Benchmark for YbCdSn (P-62m)

### Lattice constant c
| source | value | notes |
|---|---|---|
| measured | 4.679 Å | hexagonal, 300 K, powder XRD |
| DFT-r2SCAN | 4.632 Å | calculated |

### Lattice constant a
| source | value | notes |
|---|---|---|
| measured | 7.594 Å | hexagonal, 300 K, powder XRD |
| DFT-r2SCAN | 7.595 Å | calculated |

### Band gap
| source | value | notes |
|---|---|---|
| measured | 0 eV | a metal, no gap |
| DFT-r2SCAN | 0.00 eV | calculated |
| DFT-PBEsol | 0.00 eV | calculated |
| r2SCAN+SOC | 0.00 eV | calculated |
| HSE03 | 0.00 eV | calculated |
| DFT-HSE06 | 0.00 eV | calculated |